{"formula": "ordered ZrSe1.5Te0.5", "case": "isolated sheet", "xc": "PBEsol", "remark": "doubtful: the gap is so narrow that the bands may be inverted", "harmonic average of the effective mass of holes over crystal directions [mₑ]": 0.226}
{"formula": "LuNi4Sn", "sg": "F-43m, no. 216", "case": "+0.5% (001) biaxial strain", "xc": "PBE", "cell volume per atom [A^3/atom]": 14.4, "experiment": "unstrained LuNi4Sn (F-43m): volume = 14.18 Å³/atom (diffraction)"}
{"formula": "TaPbSe2", "sg": "P-6m2", "case": "at 4 GPa", "xc": "PBE", "calculated E_gap [eV]": 0.00, "experiment": "TaPbSe2 (P-6m2) at ambient pressure: band gap = 0 eV (a metal, no gap)"}
{"formula": "Sr2HfPbO6", "sg": "P4/mmm", "case": "at 6 GPa", "xc": "PET-OMat-S (machine-learned potential)", "c44 [GPa]": 64.37}
{"formula": "CrMn3O8", "sg": "P6_3mc, no. 186", "xc": "r2SCAN", "highest spin moment of any atom [Bohr magnetons]": 2.960}
{"formula": "1T-titanium diselenide", "case": "-0.75% (0001) biaxial strain", "xc": "PBE+D3(BJ)", "ε⊥ (normal to the (0001) plane) [%]": 0.406}
{"formula": "GeSe", "case": "sheet, +0.8% biaxial strain in its plane", "xc": "PBE", "electron affinity (EA) [eV]": 3.63}
{"formula": "In3SbSe3Te3", "sg": "Pm", "xc": "r2SCAN+rVV10", "electronic density of states near the Fermi level (within about 0.2 eV) [states/eV per atom]": 0.146}
{"formula": "arsenic telluride", "case": "isolated sheet, +0.75% uniaxial strain along the shortest lattice vector", "xc": "PBE", "VBM depth below vacuum [eV]": 4.66}
{"formula": "Ti6AlSiC4", "sg": "P-6m2, no. 187", "case": "8 GPa", "xc": "MACE-MPA-0 (machine-learned potential)", "cell volume per atom [A^3/atom]": 11.8}
{"formula": "Ti2Cd", "sg": "I4/mmm, no. 139", "xc": "PET-OMat-S (machine-learned potential)", "cell volume per atom [A^3/atom]": 18.5, "experiment": "volume = 18.36 Å³/atom (diffraction)"}
{"formula": "Pb3WS6", "sg": "Fm-3m, no. 225", "xc": "PET-OMAD-S (machine-learned potential)", "cell volume per atom [A^3/atom]": 25.2}
{"formula": "Sc2GeSb2Se7", "sg": "P-3m1, no. 164", "xc": "rev-vdW-DF2", "cell volume per atom [A^3/atom]": 25.3}
{"formula": "ordered Mg0.8Zn0.2O", "sg": "I4/m, no. 87", "xc": "PBE", "cell volume per atom [A^3/atom]": 9.7}
{"formula": "AgCu2Sn", "sg": "R-3m, no. 166", "case": "4.5 GPa", "xc": "r2SCAN", "(V − V0)/V0 [%]": -3.677}
{"formula": "ThFe2H2", "sg": "P6/mmm, no. 191", "xc": "PBEsol", "electronic density of states near the Fermi level (within about 0.2 eV) [states/eV per atom]": 0.794, "spin polarisation near the Fermi level [%]": -47.53, "highest spin moment of any atom [Bohr magnetons]": 1.141}
{"formula": "CsCl-type TaW", "xc": "PET-MAD-S 1.6 (machine-learned potential)", "Hill-averaged shear modulus GH [GPa]": 57.65, "VRH-averaged elastic modulus E [GPa]": 156.8, "structural energy difference relative to the Cmmm form [meV/atom]": -21.85, "Voigt-Reuss-Hill Poisson ratio ν_VRH": 0.360, "longitudinal sound velocity vl (polycrystalline) [km/s]": 3.828, "polycrystalline transverse sound velocity [km/s]": 1.791}
{"formula": "Sn2HfGeP4", "sg": "Cm, no. 8", "xc": "r2SCAN", "average electron effective mass [mₑ]": 0.53}
{"formula": "B1 sodium iodide", "xc": "GW (G0W0 from PBE)", "calculated minimum vertical band gap [eV]": 5.603, "experiment": "band gap = 5.8 eV"}
{"formula": "NbW2O8", "sg": "Cmmm, no. 65", "xc": "PBE", "a [Å]": 6.495, "b lattice parameter [Å]": 10.47, "cell length c [Å]": 3.836, "theoretical density [g/cm3]": 7.496, "average nearest-neighbor distance ⟨dNN⟩ [Å]": 1.948}
{"formula": "Zr2NbO6", "sg": "P-3m1", "case": "+2% biaxial strain in the (0001) plane", "xc": "PET-OMAD-S (machine-learned potential)", "cell volume per atom [A^3/atom]": 10.7}
{"formula": "IrPdSi2", "sg": "Pmc21", "case": "on the lattice of IrNiSi2", "xc": "PBE", "electronic density of states near the Fermi level (within about 0.2 eV) [states/eV per atom]": 0.233}
{"formula": "ordered Mg0.6Zn0.4O", "sg": "R-3m, no. 166", "case": "-3% (0001) biaxial strain", "xc": "LDA", "average electron effective mass [mₑ]": 0.31}
{"formula": "TaNbS2Se2", "case": "isolated sheet", "xc": "PBEsol", "electronic density of states near the Fermi level (within about 0.2 eV) [states/eV per atom]": 0.513}